Calculated properties

| compound | symmetry | case | functional | remark | computed band gap [eV] | observed |
|---|---|---|---|---|---|---|
| Ta3W intermetallic | - | film with its surfaces parallel to the (110) planes, thickness ~9 Å, V replacing the outermost W atoms | HSE06 | - | 0.00 | - |
| CuZn2Al intermetallic | - | film with its surfaces parallel to the (100) planes, thickness ≈ 9 Å, indices referred to the ordered cell, In substituted for the outermost Al | HSE06 | - | 0.00 | - |
| 4H-SiC | P63mc | - | HSE06 | - | 3.14 | band gap = 3.2 eV (4H, 298 K) |
| SnGeSeTe | R3m | (010) surface, 8.3 Å film | HSE06 | - | 1.00 | - |
| tantalum aluminum oxide (Ta2AlO6) | P42/mnm, No. 136 | (100) facet, 7.0 Å thick film | r2SCAN+rVV10 | - | 0.00 | - |
| AlSnS2 | R-3m | - | HISS | - | 0.00 | - |
| ordered Al0.5Ga0.5Te | Cm, No. 8 | - | rVV10 | doubtful: it relaxed to a cell whose proportions differ from the given one's by over 8% | 0.34 | - |
| ZrV4Ru5 intermetallic | P4/mmm, No. 123 | (110) facet, 8.4 Å thick film | optB88-vdW | - | 0.00 | - |
| magnesium tantalum nitride (Mg2TaN3) | - | film with its surfaces parallel to the (100) planes, ~10 Å slab cut parallel to {11-20} of the hexagonal parent structure, with Cd occupying the outermost Mg sites | TM | - | 1.68 | - |
| PdAg3 intermetallic | P63/mmc, No. 194 | (10-11) facet, 10.1 Å thick film | r2SCAN-L | - | 0.00 | - |
| SiGe | C2 | - | HSE06 | - | 1.05 | Si0.5Ge0.5 (alloy, amorphous): optical gap = 1.43 eV (film, hydrogenated a-Si,Ge:H, about 50 at.% Ge, magnetron sputtered, Tauc plot) |
| copper zinc telluride (CuZnTe2) | P3m1, No. 156 | (11-20) facet, 6.2 Å thick film | PBEsol+D3(BJ) | - | 0.00 | - |
| BaCdPBr | R3m, No. 160 | - | HSE06+D3(BJ) | - | 2.03 | - |
| YAg2In intermetallic | Fm-3m, No. 225 | - | HISS | - | 0.00 | - |
| double perovskite La2ZnTiO6 | - | (010) facet, 11.2 Å thick film | HSE06 | - | 4.69 | bulk La2ZnTiO6 (P21/c): band gap = 3.9 eV (powder, diffuse reflectance) |
| tantalum tungsten oxide (TaWO4) | Pmn21, No. 31 | (100) facet, 4.1 Å thick film | r2SCAN | - | 0.00 | - |